Calculated properties

With r2SCANh, we obtain for Cs2Fe2TeI7 (P1) (far pair) (remark: not the ground state) a computed largest gap near E<sub>F</sub> of 0.680 eV, a computed HOMO-LUMO gap of 0.680 eV, a net spin magnetic moment per cell of 18 μB and a largest on-site spin moment of 3.770 μB.
With HSE03, we obtain for Au replacing Al (6-fold site) in brownmillerite-type dicalcium aluminate (sublattice concentration 1/8) a computed largest gap near E<sub>F</sub> of 3.506 eV and a computed HOMO-LUMO gap of 3.506 eV.
Calculations on Mg2CdZnSe4 (P3m1) with PBEsol+D3 yield a computed largest gap near E<sub>F</sub> of 1.166 eV and a computed HOMO-LUMO gap of 1.166 eV.
Experiment gives Tl4PbTe3 (I4/mcm) a band gap of 0.19 eV (tetragonal, single crystal, ellipsometry / UV-vis diffuse reflectance). Calculations on thallium lead telluride (Tl<sub>4</sub>PbTe<sub>3</sub>) (I4/mcm) with DFT-HSE06 yield a computed largest gap near E<sub>F</sub> of 0.438 eV and a computed HOMO-LUMO gap of 0.438 eV.